DFT results

Within DFT-HSE06, Ba$_2$PbO$_3$ [No. 2] is found to have a calculated direct gap E$_g$^dir of 3.67 eV, a density of 6.43 g cm⁻³ and an energy above the convex hull of competing phases of 40 meV atom⁻¹.

Within r2SCAN+rVV10, Ca$_5$Ga$_2$Sb$_6$ [No. 55] is found to have a calculated direct gap E$_g$^dir of 0.11 eV. In experiments on Ca5Ga2Sb6 (Pbam), the band gap is 0.43 eV (orthorhombic).

Within DFT-HSE06, Cs$_2$CuMnCl$_6$ [No. 12] is found to have a calculated direct gap E$_g$^dir of 1.92 eV.

Within DFT-HSE06, Ca$_2$InOsO$_6$ [No. 14] is found to have a calculated direct gap E$_g$^dir of 2.42 eV.

Within DFT-HSE06, MgZnO$_2$ [No. 156] is found to have a calculated direct gap E$_g$^dir of 3.54 eV. When MgZnO2 (alloy, P63mc) is measured, the band gap is 4.5 eV (film).

Within DFT-HSE06, CsDyO$_2$ [No. 194] (remark: 4f levels left out) is found to have a calculated direct gap E$_g$^dir of 4.46 eV and a calculated band gap with SOC of 4.18 eV.

Within DFT-HSE06, Mg$_3$Ni$_3$MnO$_8$ [No. 166] is found to have a calculated direct gap E$_g$^dir of 3.84 eV, a density of 4.95 g cm⁻³ and an energy above the convex hull of competing phases of 5 meV atom⁻¹.

KBiS2 [R-3m] was studied in DFT-HSE06, where its calculated direct gap E$_g$^dir equals 2.46 eV. In experiments on KBiS2 (alloy, Fm-3m), the band gap is 1.23 eV (diffuse reflectance).